Computed values

When willemite-II Si3N4 (I-43d) (at 20 GPa) is calculated with DFT (PBE), the unit-cell edge length a is 6.338 angstrom, the mass density is 3.660 g/cm^3, the average nearest-neighbour interatomic distance is 1.718 angstrom and the shortest interatomic distance involving Si is 1.718 angstrom. Experiment gives Si3N4 (hexagonal) at ambient pressure a density of 3.2 g/cm³ (293 K). We ran PET-OMAD-S (machine-learned potential) on Nb₃Mg (Pm3̄n) and found that its lowest ω_opt(Γ) (< 0 if imaginary) is 85.36 cm-1. We ran DFT (PBEsol) on In₂Cd₃O₆ (R3m) and found that its cell volume per atom is 14.9 Å3/atom. We ran DFT-LDA on CsPbBr3 (Amm2) (+2.4% uniaxial strain along [010]) and found that its mh* (harmonic average over directions) is 0.205 mₑ. As measured, unstrained CsPbBr3 (Pnma) has a hole mass of 0.26 m_e (angle-resolved photoelectron spectroscopy). When Rb2HgF4 (I4/mmm) (on the lattice of Cs2HgF4) is calculated with PBE0@PBE, the calculated band gap is 4.41 eV. When a sheet of VTe2 is calculated with DFT (PBEsol), the average nearest-neighbour interatomic distance is 2.670 angstrom, the thickness t measured between outermost atomic centres is 3.471 angstrom, the unit-cell edge length a is 3.511 angstrom and the V-site bond length averaged over the 6 nearest neighbours is 2.671 angstrom. When Zr₃NbN₄ (Cmmm) is calculated with LAK, the calculated band gap is 0.00 eV. We ran PET-OMat-S (machine-learned potential) on ordered Hf₀.₂₅Zr₀.₇₅O₂ (I4̄2m) (under biaxial strain of -0.75% in the (110) plane) and found that its cell volume per atom is 11.4 Å3/atom. When a sheet of PtSe2 is calculated with PET-MAD-S 1.6 (machine-learned potential) (remark: without LO-TO splitting), the top zone-centre optical mode is 221 cm-1. We ran MACE-MPA-0 (machine-learned potential) on ordered Hf₀.₂₅Ti₀.₇₅Si (Pm) (uniaxial strain ∥ [001]: -1.2%) and found that its strain energy is 0.974 meV/atom and its applied uniaxial stress (σ > 0 for tension) is -1.693 GPa. When CuPt₂Fe (P4/mmm) is calculated with rSCAN (remark: not the ground state), the electronic DOS in a window of about ±0.2 eV centered on the Fermi energy is 0.626 states/eV per atom, the mean magnitude of the group velocity on the Fermi surface is 4.159 10⁵ m/s, the spin polarization around the Fermi energy is -56.29 % and the largest atomic spin magnetic moment is 3.395 Bohr magnetons. When Hf₂LaKO₆ (Fm3̄m) is calculated with PW91, the calculated band gap is 2.61 eV. We ran revTPSS on Hf2CN (P4/mmm) and found that its electronic DOS in a window of about ±0.2 eV centered on the Fermi energy is 0.215 states/eV per atom and its mean magnitude of the group velocity on the Fermi surface is 9.129 10⁵ m/s. When ZnO (ε = +2% along [112̄0], all other strain components zero) is calculated with DFT (PBE), the strain energy is 2.661 meV/atom and the applied uniaxial stress (σ > 0 for tension) is 3.675 GPa. When SnPdTh (F4̄3m) is calculated with r2SCAN+rVV10, the calculated band gap is 0.44 eV. When AlCuRbN₂ (P4̄m2) is calculated with DFT (PBEsol), the electronic DOS in a window of about ±0.2 eV centered on the Fermi energy is 0.626 states/eV per atom, the spin polarization around the Fermi energy is 16.80 % and the largest atomic spin magnetic moment is 0.158 Bohr magnetons. We ran DFT (PBEsol) on MgTiO3 (Pm-3m) (at 8 GPa) (remark: without LO-TO splitting) and found that its top zone-centre optical mode is 697 cm-1. Measurements on MgTiO3 (R-3) at ambient pressure find a highest zone-centre phonon of 714 cm⁻¹ (powder, 293 K, Raman spectroscopy). When ZrCoSi2 (P4/mmm) is calculated with PET-OMat-S (machine-learned potential) (remark: without LO-TO splitting), the top zone-centre optical mode is 373 cm-1. When MgSe (P6₃mc) is calculated with SevenNet-0 (machine-learned potential), the cell volume per atom is 27.0 Å3/atom. We ran DFT (PBEsol) on ZrSi5C6 (P31m) and found that its calculated minimum direct band gap is 1.321 eV. We ran PBE+D4 on ordered In₀.₂Ga₀.₆Al₀.₂Sb (Imm2) (ε_biax = +2.4% in the (001) plane, all other strains zero) and found that its ⟨σ∥⟩ (tension positive) is 2.311 GPa. When BiLi₂SbO₆ (R3) (under biaxial strain of -1.6% in the (0001) plane) is calculated with DFT (PBEsol), the cell volume per atom is 11.6 Å3/atom. We ran PBEsol+D3(BJ)-ATM on ZrTiO4 (I-4m2) (+2% biaxial strain in the (001) plane) and found that its cell volume per atom is 12.8 Å3/atom. When ordered In₀.₅Ga₀.₅Sb (P3m1) is calculated with r2SCAN+D4, the formation energy from the elements is -0.18 eV per atom.